Simulation summary

Formula  Functional  Lattice constant a [Å]  Lattice parameter c [Å]  observed
rhombohedral AlBiO₃  DFT-HSE06  5.366  13.38  a = 5.375, c = 13.391 Å (powder)